Computed values

[BEEF-vdW] HoIr [#221]: volume = 20.0 Å³/atom [observed: volume 19.36 Å³/atom (diffraction)]
[rev-vdW-DF2] half-Heusler LuPtBi: volume = 24.3 Å³/atom
[r2SCAN] type-II clathrate Na₃Si₁₇: volume = 19.9 Å³/atom
[r²SCANh] Co₂TiGa [#225]: volume = 12.5 Å³/atom [observed: volume 12.50 Å³/atom (diffraction)]
[vdW-DF3-opt2] mercurous sulfate (Hg₂SO₄) [#13]: volume = 17.0 Å³/atom [observed: volume 16.59 Å³/atom (295 K, diffraction)]
[r2SCAN] potassium borohydride (KBH₄) [#137]: volume = 12.0 Å³/atom [observed: volume 12.01 Å³/atom (diffraction)]
[BEEF-vdW] Ni3Sn4 [C2/m]: volume = 18.7 Å³/atom [observed: volume 17.86 Å³/atom (diffraction)]
[AM05] B2 RuGa [Pm-3m]: volume = 13.3 Å³/atom [observed: volume 13.64 Å³/atom (diffraction)]
[vdW-DF-cx] CoP3 [Im-3]: volume = 14.1 Å³/atom [observed: volume 14.33 Å³/atom (diffraction)]
[optB86b-vdW] pseudo-hollandite TlCr₅Se₈: volume = 20.4 Å³/atom [observed: volume 20.76 Å³/atom (diffraction)]
[revTPSS] potassium tetraborate (K₂B₄O₇) [#2]: volume = 12.2 Å³/atom [observed: volume 11.92 Å³/atom (diffraction)]
[B3LYP] C14 NbMn₂: volume = 16.4 Å³/atom